We ran rSCAN on ordered LiCu3Zr0.5Ti0.5Te4 in F-43m (remark: doubtful: it includes the strain energy of another functional's geometry) and found that its heat of formation is -0.56 eV atom⁻¹.
We ran HSE06 on Zr2Al3 in P4/m (remark: doubtful: it includes the strain energy of another functional's geometry) and found that its heat of formation is -0.55 eV atom⁻¹. Experimentally, Zr2Al3 (Fdd2) has a formation enthalpy of -270 kJ/mol, or -0.57 eV/atom (Knudsen effusion).
When Sr2Cu2HfSe5 in C2/m is calculated with PBEsol, the heat of formation is -1.26 eV atom⁻¹.
We ran BEEF-vdW on intermetallic Sc5Ir4Pd in P4/mmm (remark: doubtful: it includes the strain energy of another functional's geometry) and found that its heat of formation is -1.02 eV atom⁻¹.
We ran PET-OMat-S (machine-learned potential) on HfTaSb2 in P21 and found that its heat of formation is -0.25 eV atom⁻¹.
When ordered Ba0.5Sr0.5CdCr2O8 in P-4m2 is calculated with PBEsol, the heat of formation is -1.96 eV atom⁻¹.
When Y6C2NTe3 in C2/m is calculated with HSE06 (remark: doubtful: it includes the strain energy of another functional's geometry), the heat of formation is -1.25 eV atom⁻¹.
When ordered V6Al0.5Ga0.5N in R-3 is calculated with r²SCAN, the heat of formation is -0.44 eV atom⁻¹.
When calcium aluminum fluoride (Ca2AlF8) in C2/m is calculated with HSE06 (remark: doubtful: it includes the strain energy of another functional's geometry), the heat of formation is -3.41 eV atom⁻¹.
We ran vdW-DF2 on Pt2TeSCl4 in P1 and found that its heat of formation is -0.61 eV atom⁻¹.
We ran BEEF-vdW on Ti3Fe5RuGe3 in Imm2 and found that its heat of formation is -0.48 eV atom⁻¹.
We ran HSE06 on intermetallic LaAuAl3Ga3 in P4mm (remark: doubtful: it includes the strain energy of another functional's geometry) and found that its heat of formation is -0.48 eV atom⁻¹.
We ran MACE-MPA-0 (machine-learned potential) on MgCu2SiS2Te2 in Fmm2 and found that its heat of formation is -0.46 eV atom⁻¹.
When chromium gallium selenide (CrGaSe3) in P21/m is calculated with LDA (remark: doubtful: it includes the strain energy of another functional's geometry), the heat of formation is -0.42 eV atom⁻¹.
We ran TM on calcium gold arsenide (CaAuAs) in P63mc (remark: doubtful: it includes the strain energy of another functional's geometry) and found that its heat of formation is -0.83 eV atom⁻¹.
We ran MACE-MPA-0 (machine-learned potential) on NaLi2Ba3SbBi2 in Amm2 and found that its heat of formation is -0.80 eV atom⁻¹.